orthorhombic selenium(IV) oxide (Fdd2)
functional: r2SCAN
volume: 14 Å³ per atom
experiment: SeO2 (P42/mbc): volume 14.65 Å³/atom (173 K, diffraction)

tetragonal SrCa3Zn2 (P4mm)
functional: HSE06
volume: 33 Å³ per atom

MgNiO2 (I41/amd), +2% biaxial strain in the (001) plane
functional: HSE06
remark: not the ground state
volume: 9 Å³ per atom

ZrSnO4 (P21/c)
functional: r2SCAN
volume: 13 Å³ per atom

orthorhombic BaSrCaFeO5 (Imm2)
functional: r2SCAN
volume: 14 Å³ per atom

monoclinic Ca2Zn4S2TeSe3 (C2)
functional: PBEsol
volume: 26 Å³ per atom

orthorhombic GaAlBP3 (Imm2)
functional: PBEsol
volume: 17 Å³ per atom

ScAgTe2 (P-421m)
functional: HSE06
volume: 27 Å³ per atom

monoclinic zinc metastannate (C2/m)
functional: r²SCAN+rVV10
volume: 12 Å³ per atom

rhombohedral Ag2CdGeCl6 (R3)
functional: r²SCAN+rVV10+SOC
volume: 24 Å³ per atom

orthorhombic NbPt (Pmma)
functional: PBEsol
volume: 16 Å³ per atom

monoclinic SnPbGe3Si3 (Pm)
functional: HSE06
volume: 25 Å³ per atom

cubic MgScZnNi (F-43m)
functional: HISS
volume: 16 Å³ per atom

Zr2S (P63/mmc)
functional: PBEsol
volume: 20 Å³ per atom

K2CoF2Br2 (C2/m)
functional: r²SCAN+rVV10
volume: 22 Å³ per atom

MgLa4Ga (P4/mmm)
functional: r²SCAN+D4
volume: 31 Å³ per atom